DFT results

| compound | symmetry | system | functional | remark | result | observed |
|---|---|---|---|---|---|---|
| tetragonal BiGa$_2$P | I-42d | (110) facet, film thickness 10.4 Å | MGGAC | - | E$_{vac}$ − E$_{CBM}$ 4.08 eV | - |
| Cu4In4Se5S3 | Imm2 | - | r2SCAN+D3(BJ) | doubtful: it includes the strain energy of another functional's geometry | E$_f$ -0.59 eV/atom | - |
| monoclinic CTaTi$_3$ | C2/m | F$_\text{C}$ center, sublattice concentration 1/6 | PET-MAD-S 1.6 (machine-learned potential) | - | substitution energy -1.92 eV | - |
| SnGe3Se2Te2 | Cm | - | OFR2 | - | theoretical energy band gap 0.33 eV | - |
| trigonal Al$_3$CoRhRu | P3m1 | Si$_\text{Al}$ center (next to 6 Al, 3 Co, 2 Rh and 3 Ru), sublattice concentration 1/18 | PBEsol | - | density of electronic states g(E) within roughly 0.4 eV on either side of the Fermi level 0.267 states/eV per atom | - |
| monoclinic Ag$_3$Pt$_5$ | Cm | - | HSE03 | - | density of electronic states g(E) within roughly 0.4 eV on either side of the Fermi level 0.597 states/eV per atom | - |
| trigonal ordered Mg$_{0.125}$Cd$_{0.5}$Hg$_{0.375}$S | P3m1 | Sb$_\text{Hg}$ center (site 3 of 3), sublattice concentration 1/9 | optB86b-vdW | doubtful: it includes the strain energy of another functional's geometry | substitution energy 1.09 eV | - |
| monoclinic Cs$_2$S$_3$Si | C2/m | neutral V$_\text{Si}$ center, vs. pure elements, 36 atoms/cell | r2SCAN+rVV10 | - | ΔE$_f$ 4.52 eV | - |
| FeTi2Si2 | P4/mbm | (100) surface, 6.0 Å film | r²SCAN | doubtful | surface energy σ 2.39 J m⁻² | - |
| rhombohedral OZn | R3m | neutral V$_\text{Zn}$ center (site 1 of 4), 32-atom simulation cell | MS1 | doubtful: the moment doesn't fit the electron count, so bands are partly filled on this k-mesh | total spin magnetic moment of the cell 1.766 Bohr magnetons; largest local magnetic moment (spin contribution) 0.408 Bohr magnetons | - |
| B2 NiAl | Pm-3m | - | GAM | - | V/N 12.0 A^3/atom | volume = 11.96 Å³/atom (diffraction) |
| Al$_2$O$_4$Zn spinel | Fd-3m | Se$_\text{Al}$ center, sublattice concentration 1/16 | r²SCAN | - | length of lattice vector a 8.136 Å; doped-site bond distance d$_{avg}$, averaged over the 6 nearest neighbours 2.164 Å; lattice volume change on a per-atom basis 2.095 % | - |
| monoclinic Nb$_2$Ru$_7$Ta$_2$Ti$_3$ | Pm | - | r2SCAN+D3(BJ)-ATM | - | density of electronic states g(E) within roughly 0.4 eV on either side of the Fermi level 0.505 states/eV per atom | - |
| InS$_3$Si | - | neutral V$_\text{In}$ center in a sheet, 30-atom simulation cell | LDA | doubtful | work function 5.69 eV | - |
| NbSe2Cl2 | P-1 | - | GLLB-SC | - | orientationally averaged effective hole mass (harmonic average) 2.764 m_0 | - |
| monoclinic BBr$_5$Sc$_2$Y$_2$ | C2/m | neutral Y$_\text{Sc}$ center, vs. pure elements, 30 atoms/cell | r²SCAN | - | ΔE$_f$ -0.20 eV | - |
| rhombohedral GaO$_2$V | R-3m | (11-20) facet, film thickness 6.9 Å | HSE06 | - | theoretical energy band gap 0.00 eV | - |
| Nb4Pd5Pt | Amm2 | - | r²SCAN | - | density of electronic states g(E) within roughly 0.4 eV on either side of the Fermi level 0.702 states/eV per atom; alloy formation enthalpy from the I4/mmm parent compounds Nb$_2$Pt$_3$ and Nb$_2$Pd$_3$ 8.853 meV atom⁻¹ | - |
| hexagonal Ga$_3$Ir$_2$NiTi$_3$ | P-62m | (10-10) facet, film thickness 6.1 Å | r2SCAN+rVV10 | - | density of electronic states g(E) within roughly 0.2 eV on either side of the Fermi level 1.004 states/eV per atom | - |
| fluorite-type NiSi$_2$ | - | - | HSE12s | - | density of electronic states g(E) within roughly 0.4 eV on either side of the Fermi level 0.254 states/eV per atom | - |
| tetragonal Br$_2$Cs$_2$ORb$_2$ | I4/mmm | - | vdW-DF-C09 | doubtful: it includes the strain energy of another functional's geometry | E$_f$ -1.84 eV/atom | - |
| α-I$_3$Ru | R-3 | 2D sheet, N = 2 layers | r2SCAN+rVV10+SOC | - | work function 5.49 eV | - |
| Mg2Ir5GaB2 | P4/mbm | Zn substituting for Ga, 1 in 4 | r2SCAN+rVV10 | - | density of electronic states g(E) within roughly 0.4 eV on either side of the Fermi level 0.284 states/eV per atom | - |
| LaMoN2 | P4/mmm | - | PBEsol | doubtful: it relaxed to a cell whose proportions differ from the given one's by over 8% | bulk modulus B 196 GPa | - |